Computed values

At the r2SCAN level, Hf2CrMn (space group Fm-3m) shows a net magnetization of 0.7 Bohr magnetons per atom. According to PET-OMat-S (machine-learned potential), LiTiPt₆ (space group P4/mmm) has a cell volume per atom of 15 Å³/atom. At the optB88-vdW level, C₄H₄I₂ZnN₂ (space group Imma) (at a pressure of 1.5 GPa) shows a computed bandgap of 1.4 eV. As measured, GeTe (Fm-3m) at ambient pressure has a volume of 27.27 Å³/atom (diffraction). At the WC level, cubic germanium monotelluride (space group Fm3̄m) (at a pressure of 2 GPa) shows a cell volume per atom of 25 Å³/atom. According to GW (G₀W₀@r2SCAN), a 2D sheet of Pb₂SeTe (cell parameters taken from Sn₂SeTe) has a computed direct band gap of 1.658 eV. According to PBEsol, CsBiS₂ (space group R3m) (cell parameters taken from RbBiS₂) has a bulk modulus B of 53 GPa. According to HSE06, MoSnS2Se2 (space group C2/m) (on the lattice of HfSnS2Se2) has a computed bandgap of 0.0 eV. According to LDA+U, Ca2MgS3 (space group P-3m1) has a computed direct band gap of 3.139 eV.